Calculated properties

* hexagonal lanthanum oxysulfide: PBE calculated bandgap energy 3.1 eV
* InAuPtSn [P3m1]: r2SCAN (remark: without LO-TO splitting) ω_max(Γ) 180 cm-1
* TaGeC2 [R3m]: PBEsol min. optical phonon freq. at Γ (imag. as negative) 92.86 cm-1
* TaSiC2 [P3m1]: PBEsol N(E) within ~0.2 eV of EF 0.482 states/eV per atom, Fermi-surface average of vF 3.354 10⁵ m/s, Voigt–Reuss–Hill shear modulus 101.0 GPa, Hill-averaged Young's modulus 260.9 GPa, C11 379.2 GPa, C12 125.5 GPa
* cubic ZIS: PBEsol ρ_calc 4.740 g/cm3, mean nearest-neighbour (NN) spacing 2.432 Å, lattice constant a 10.59 Å, ⟨dNN⟩ (Zn site, 4-fold coordination) 2.363 Å; vs expt.: density = 4.74 g/cm³ (spinel, prepared at 40 kbar and 670 K, quenched), a = 10.59 Å (spinel, prepared at 40 kbar and 670 K, quenched)
* AlBN2 [R3m], +3% biaxial strain parallel to (0001), zero out-of-plane strain: LDA average electron effective mass 0.40 m₀
* molybdenum (Mo): r2SCAN N(E) within ~0.4 eV of EF 0.596 states/eV per atom, ħω_p (directional average) 8.672 eV, direction-averaged resistivity scaling figure of merit (ρ0λ) 6.241 10⁻¹⁶ Ω m²; vs expt.: plasma energy = 7.46 eV (by Drude fit to optical constants); Mo (Im-3m): product of resistivity and mean free path = 6.2 10⁻¹⁶ Ω m² (film, 295 K, by Fuchs' model, Fuchs-Sondheimer fit of resistivity against thickness)
* alpha-magnesium antimonide, uniaxially strained by -1.5% along [11-20]: HSE06@PBE calculated smallest direct gap 1.810 eV
* CdZn2S3 [P3m1]: PBEsol ρ_calc 4.473 g/cm3, mean nearest-neighbour (NN) spacing 2.348 Å, lattice constant a 3.885 Å, cell length c 9.636 Å, ⟨dNN⟩ (Cd site, 4-fold coordination) 2.484 Å
* Li7Zn [P-6m2]: PBEsol (remark: doubtful) ΔE_mix vs. P63/mmc Li and P63/mmc Zn -22.41 meV/atom
* alpha-titanium [P63/mmc], under 1.5 GPa: CHGNet 0.3.0 (machine-learned potential) atomic volume 17 Å³ per atom; vs expt.: Ti (P63/mmc) at ambient pressure: volume = 17.64 Å³/atom (diffraction)
* zinc-blende beryllium sulfide [F-43m], uniaxially strained by -1.5% along [111]: PET-OMAD-S (machine-learned potential) atomic volume 14 Å³ per atom